| Formula | Space group | Case | Theory | Remark | Result | experiment |
|---|---|---|---|---|---|---|
| GeSi2N4 | P21/m | (010) surface, 4.5 Å film | GGA-PBE | - | ionization potential 5.92 eV | - |
| NaSc3HgSbAs3 | R3m | - | GGA-PBE | - | density 4.487 g/cm³; mean distance to the nearest neighbour 2.730 Å; lattice constant a 8.977 Å; lattice constant c 11.21 Å; mean distance from Sb to its 5 nearest neighbours 2.899 Å; mean distance from As to its 5 nearest neighbours 2.725 Å | - |
| CuCrS2 (copper chromium disulfide) | R3m | neutral Cr-on-Cu antisite defect, relative to the pure elements, supercell of 28 atoms | r²SCAN | doubtful: it includes the strain energy of another functional's geometry | formation energy 0.76 eV | - |
| wurtzite CdTe | P63mc | neutral Te-on-Cd antisite, 36-atom cell | GGA-PBE | - | calculated gap between filled and empty levels 0.360 eV | - |
| CsPbBrCl2 perovskite | P4/mmm | - | GGA-PBEsol | - | volume 37.3 Å³ per atom | - |
| Y2O3 | R-3c | (0001) surface, 7.6 Å film | r2SCAN+rVV10 | - | ionization potential 4.34 eV | - |
| Bi2S3 | R-3m | sheet, 1 layer | rev-vdW-DF2 | - | cleavage energy 0.29 J/m² | - |
| Hf6AlSiC4 | P-6m2 | neutral Si self-interstitial, 36-atom host supercell | GGA-PBEsol | - | density of states within about 0.4 eV of the Fermi level 0.251 states/eV per atom | - |
| AlBN2 | - | atomically thin sheet | HSE | - | electron affinity 1.62 eV | - |
| Ag9Ga2Sn | P-3m1 | - | MS2 | doubtful: it includes the strain energy of another functional's geometry | formation energy -0.03 eV per atom | - |
| rhombohedral boron nitride | - | - | rSCAN | doubtful: it includes the strain energy of another functional's geometry | formation energy -1.39 eV per atom | formation enthalpy = -247.6 kJ/mol (r-BN (rhombohedral), 298 K, derived from measured w-BN to r-BN transformation enthalpy, transformation enthalpy calorimetry) |
| TiGe2O6 | C2 | - | GGA-PBEsol | - | energy of mixing from GeO2 and TiO2 in the P3221 structure -1.682 meV/atom | - |
| MnP-type palladium monogermanide | Pnma | - | PET-MAD-S 1.6 (machine-learned potential) | - | volume 16.2 Å³ per atom | volume = 15.75 Å³/atom (diffraction) |
| Ga2AlP3(100) surface | Imm2 | d_slab = 5.8 Å | GGA-PBEsol | - | calculated band gap 0.35 eV | - |
| InGaAl3As5 | Cm | - | GGA-PBEsol | doubtful | static dielectric constant 13.5 | - |
| Ag2Ni3Sn2(010) surface | Cm | d_slab = 4.0 Å | r2SCAN+rVV10 | - | density of states within about 0.2 eV of the Fermi level 0.858 states/eV per atom | - |